compound	symmetry	case	observed	theory	volume [Å³ per atom]
Cd3HgS2Se2	R3m	-	-	DFT-PBEsol	27
Sb	I4/mmm	-	Sb (R-3m): volume 30.14 Å³/atom (diffraction)	SCAN	27
Ba2IrCu	R3m	+0.75% (0001) biaxial strain	-	PET-OMAD-S (machine-learned potential)	35
SiGe	P-6m2	-	-	GFN1-xTB (tight binding)	23
Zn2SnSe2S2	C2	-	-	DFT-HSE06	25
MgS	P42/mnm	-	MgS (Fm-3m): volume 17.61 Å³/atom (diffraction)	DFT-r2SCAN	24
Ba3Mn2O8	R-3m	-	volume 15.53 Å³/atom (295 K, diffraction)	DFT-r2SCAN	16
MoCoRh5In	Pmmm	-	-	DFT-r2SCAN	14